Computed values

We ran DFT-PBEsol on Au6InSn (Cmmm) and found that its lowest zone-center optical phonon frequency (negative if imaginary) is 50.58 cm⁻¹, its spectral reflectance at 589 nm is 73.71 %, its refractive index at 589 nm is 1.881, its extinction coefficient k at 589 nm is 4.507 and its extinction coefficient k at 193 nm is 1.840.
When Cs$_6$OSe$_2$ (P$\bar{3}$m1, No. 164) is calculated with DFT (LDA), the computed lowest direct bandgap is 2.197 eV.
Experimentally, ScNi2 (Fd-3m) has a volume of 13.72 Å³/atom (diffraction). When cubic Laves phase ScNi$_2$ is calculated with r2SCAN+rVV10, the atomic volume is 13.2 Å^3/atom.
We ran DFT-HSE06 on Si$_2$CN$_4$ (Aea2, No. 41) (-4.5% biaxial strain in the (010) plane) (remark: doubtful) and found that its hole conductivity effective mass (directional harmonic mean) is 1.852 m0.
When the Cr-Pt-Zn compound CrPt$_{12}$Zn$_3$ (P4/mmm, No. 123) is calculated with DFT-HSE06, the formation energy is -0.43 eV per atom.
When ZrAl3-type Pd$_3$In (-0.5% biaxial strain in the (001) plane) is calculated with DFT-r2SCAN, the atomic volume is 16.0 Å^3/atom.
We ran DFT-r2SCAN on the Sr-Co-Hg-Ga compound SrCoHgGa$_2$ (P4/mmm, No. 123) and found that its formation energy is -0.26 eV per atom.
We ran DFT-PBEsol on MgBe4SSe4 (R3m) and found that its atomic volume is 18.0 Å^3/atom.